Dion–Jacobson layered perovskite CsLaNb2O7 by r²SCANh → calculated band gap 2.9 eV
manganese chromium titanium nitride (Mn2CrTi2N5) (space group Cm) by r²SCAN+rVV10 → calculated band gap 0.7 eV
Bi2O2Se (space group I4/mmm) by DD-r²SCANH with spin-orbit coupling → calculated band gap 1.0 eV
Sb2O3 (space group P2_1/m) by r²SCAN+rVV10 → calculated band gap 2.8 eV [experimental value: Sb2O3 (phase not stated): band gap = 4.2 eV]
Cs2C2O4(CO3) (space group P2_1) by r2SCAN meta-GGA → calculated band gap 3.1 eV
CaRu2SiAs (space group I4mm) by r²SCAN+rVV10 → calculated band gap 0.0 eV
potassium thallium chromium fluoride (KTl2CrF6) (space group Fm-3m) by HSE06 hybrid DFT → calculated band gap 4.6 eV
thallium silver fluoride (TlAgF6) (space group P-1) by r2SCAN meta-GGA → calculated band gap 1.4 eV
KLa5Bi4Te2 (space group P-3m1) by optB86b-vdW → calculated band gap 0.0 eV
Cs3Se2Cl (space group P-62m) by HSEsol → calculated band gap 2.0 eV
lead gold sulfide (PbAu2S2) (space group P4_12_12) by HSE06 hybrid DFT → calculated band gap 2.1 eV
lithium silver iodide (Li2AgI3) (space group P-3m1) by DD-RSH-CAM with spin-orbit coupling → calculated band gap 4.3 eV
ReTeCl (space group P-1) by HSE06 hybrid DFT → calculated band gap 1.5 eV
LaMnNi3Pd intermetallic (space group P6_3/mmc) by r2SCAN meta-GGA → calculated band gap 0.0 eV
copper hydride (CuH) (space group Fm-3m) by r²SCAN+rVV10 → calculated band gap 0.0 eV
Ga4AlAs5 (space group I-4m2) by HSE06 hybrid DFT → calculated band gap 1.6 eV [experimental value: Al0.2Ga0.8As (alloy, F-43m): band gap = 1.7 eV (film, host layers of quantum well solar cell)]
MnZnGe2As4 (space group Pmc2_1) by r2SCAN meta-GGA → calculated band gap 0.3 eV
Te2Se (space group P3m1) by HSE06 hybrid DFT → calculated band gap 0.7 eV
potassium silver palladium bromide (KAgPdBr6) (space group P2_1) by HSE06 hybrid DFT → calculated band gap 1.5 eV
HgSiO3 (space group Pnma) by HSE06 hybrid DFT → calculated band gap 4.3 eV
Mg2H3(BH4) (space group R-3m) by HSE06 hybrid DFT → calculated band gap 4.7 eV
Mg2NBr (space group R-3m) by r2SCAN meta-GGA → calculated band gap 2.8 eV
MgO2 (space group Pa-3) by PBE0 → calculated band gap 7.3 eV [experimental value: MgO2 (Pa-3): optical gap = 4.41 eV (nanostructure, UV-Vis absorption)]
scandium iridium telluride (ScIrTe) (space group F-43m) by r²SCAN+rVV10 → calculated band gap 0.0 eV
lithium lanthanum ruthenium oxide (LiLa2RuO6) (space group P2_1/c) by HSE06 hybrid DFT → calculated band gap 2.5 eV
barium titanium oxide (BaTiO3) (space group C222_1) by r2SCAN meta-GGA → calculated band gap 2.5 eV [experimental value: BaTiO3 (tetragonal, P4mm): band gap = 3.3 eV]
LiUOsO6 (space group P-31c) by r²SCAN+U → calculated band gap 0.9 eV
lithium copper oxide (LiCuO) (space group I4/mmm) by r²SCAN+rVV10 → calculated band gap 1.4 eV
lutetium bismuth selenide (LuBiSe3) (space group Fddd) by HSE06 hybrid DFT → calculated band gap 1.7 eV
PbSO4 (space group Ama2) by HSE06 hybrid DFT → calculated band gap 5.5 eV
Ba2MnIF5 (space group Immm) by HSE06 hybrid DFT → calculated band gap 5.7 eV
laihunite (Fe3Si2O8) by r2SCAN meta-GGA → calculated band gap 0.2 eV